First-principles data

PET-OMAD-S (machine-learned potential) predicts that SnAu2MgS4 in No. 82 has a min. optical phonon freq. at Γ (imag. as negative) of -36.84 1/cm. Measurements on unstrained CaSe (NaCl type, Fm-3m) find a band gap of 3.85 eV (single crystal, 2 K, indirect, X conduction band to Γ valence band). GW (G0W0@PBE) predicts that rock-salt CaSe (+2.4% strain applied along the [111] axis) has a calculated bandgap of 3.57 eV. PBE+D3(BJ) predicts that β-BiI (+2.25% strain applied along the [100] axis) has a maximum first-shell bond length around iodine of 3.129 Å and a mean transverse strain ε_trans of -0.728 %. Experiment gives FeSb2 (Pnnm) a volume of 20.32 Å³/atom (diffraction). MACE-MPA-0 (machine-learned potential) predicts that FeSb2 in No. 58 has a cell volume per atom of 20.2 A^3/atom. MACE-MPA-0 (machine-learned potential) gives Al2GaLuO6 in No. 146 a G_VRH of 89.59 GPa, an E_VRH of 232.5 GPa, a stiffness matrix element C11 of 347.3 GPa, a stiffness matrix element C12 of 164.4 GPa, a stiffness matrix element C13 of 107.7 GPa and a stiffness matrix element C33 of 289.7 GPa. DFT (LDA) gives CuCo5 in No. 187 ((0001)-plane biaxial strain: +1.5%) a D(E) averaged from about 0.2 eV below to about 0.2 eV above EF of 0.845 states/eV per atom, a spin polarization near the Fermi level of -57.97 % and a maximum atom-resolved spin moment of 1.589 μ_B. As measured, AlCuSe2 (I-42d) has a band gap of 2.67 eV (direct). RPBE gives chalcopyrite AlCuSe2 a calculated bandgap of 0.90 eV. DFT (LDA) predicts that Ni3PtGe2Si2 in No. 6 ((100)-plane biaxial strain: +1.2%) has a D(E) averaged from about 0.2 eV below to about 0.2 eV above EF of 0.317 states/eV per atom. PBE+D3(BJ) predicts that Li2H2OTe in No. 6 has a ΔEf of -0.96 eV per atom. revPBE predicts that Au2Bi in Fd-3m has a D(E) averaged from about 0.2 eV below to about 0.2 eV above EF of 0.239 states/eV per atom. DFT-PBE predicts that Zn2Pb2SeSTe2 in No. 156 has a ΔEf of -0.42 eV per atom. PBE+D3(BJ) gives SbVP2Br2 in No. 187 a unit-cell edge length a of 3.591 Å, a lattice parameter c of 12.38 Å, a density ρ of 4.738 g/cm^3 and a nearest-neighbor distance averaged over all atoms of 2.641 Å. DFT-r2SCAN predicts that a sheet of NbO2 has a D(E) averaged from about 0.2 eV below to about 0.2 eV above EF of 0.724 states/eV per atom. In experiments on NaOH (P21/m), the volume is 10.98 Å³/atom (diffraction). PET-MAD-S 1.6+D3(BJ) (machine-learned potential) gives NaOH in No. 11 a cell volume per atom of 9.6 A^3/atom. SevenNet-l3i5 (machine-learned potential) gives GaSc2Y2N5 in No. 160 ((0001)-plane biaxial strain: -2%) a cell volume per atom of 12.2 A^3/atom. DFT (LDA) gives wurtzite HgTe ((11-20)-plane biaxial strain: +1.5%) a strain energy per atom of 3.069 meV per atom and an avg. in-plane stress (+ = tension) of 1.011 GPa. When HgS (P3221) is measured, the bulk modulus is 19.4 GPa (powder, high-pressure X-ray diffraction to 20 GPa). DFT-PBEsol predicts that rock-salt HgS (lattice parameters set to CdS values) has a bulk elastic modulus of 97 GPa. PBE+D3(BJ) predicts that InVSe4 in Pmn21 (-0.8% biaxial strain in the (001) plane) has a strain energy per atom of 1.047 meV per atom and an avg. in-plane stress (+ = tension) of -0.841 GPa. PET-OMat-S (machine-learned potential) gives C15 TiCo2 in Fd-3m a ΔEf of -0.31 eV per atom. Experimentally, AlP (zincblende, F-43m) at ambient pressure has a density of 2.42 g/cm³ (298 K). DFT-PBEsol gives wurtzite AlP (1.5 GPa) a unit-cell edge length a of 3.840 Å, a lattice parameter c of 6.305 Å, a density ρ of 2.390 g/cm^3, a nearest-neighbor distance averaged over all atoms of 2.353 Å, a smallest first-neighbour distance of phosphorus of 2.353 Å and a maximum first-shell bond length around phosphorus of 2.363 Å. optB86b-vdW predicts that SnPb5C4Ge2 in P3m1 has a cell volume per atom of 22.2 A^3/atom. DFT-PBE predicts that W2VN3 in No. 155 (R32-type order, 67% pairs of dissimilar atoms) has a D(E) averaged from about 0.4 eV below to about 0.4 eV above EF of 0.488 states/eV per atom. DFT-PBE gives Au6NiK4Ge2 in No. 166 a magnetic moment per atom of 0.00 μB per atom. DFT (LDA) predicts that ZnPbO2 in No. 99 (remark: doubtful: it includes the strain energy of another functional's geometry) has a ΔEf of -1.23 eV per atom.